Computed values

When Be2O7N2 [#205] is calculated with HSE06, the volume is 10.0 Å³ per atom.
We ran r2SCAN on ZrLa2O5 [#55] (non-spin-polarized) and found that its volume is 13.7 Å³ per atom.
We ran r2SCAN on Pd2Nb4Ca [#139] and found that its volume is 18.8 Å³ per atom.
We ran r²SCAN+U on InF3 [R-3c] (no spin) and found that its volume is 14.8 Å³ per atom. Experiment gives InF3 (R-3c) a volume of 15.19 Å³/atom (diffraction).
When SnNi6La12 [#204] is calculated with r2SCAN, the volume is 28.2 Å³ per atom.
We ran r2SCAN on BiTlRbF6 [#14] and found that its volume is 17.8 Å³ per atom.
When WIn4O5 [#79] is calculated with r2SCAN, the volume is 16.6 Å³ per atom.
We ran r2SCAN on CuBiBaF7 [#1] and found that its volume is 14.3 Å³ per atom.
When strontium hexaaluminate [#194] is calculated with r2SCAN, the volume is 9.2 Å³ per atom.
We ran r2SCAN on MgNiH3 [Pm-3m] and found that its volume is 7.3 Å³ per atom.
When Rh2GeS5 [#15] is calculated with r²SCAN+rVV10, the volume is 18.0 Å³ per atom.
We ran r2SCAN on AlNiCo3Si3 [#146] and found that its volume is 10.9 Å³ per atom.